First-principles data

Li2MgPb in P6_3/mmc by PET-OMat-S (machine-learned potential) -> atomic volume 22.7 A^3/atom [experiment: Li2MgPb (Fm-3m): volume = 19.49 Å³/atom (diffraction)]
cubic BaSnO3 in Pm-3m by optB88-vdW -> computed VBM–CBM gap 0.45 eV [experiment: band gap = 3.1 eV (perovskite)]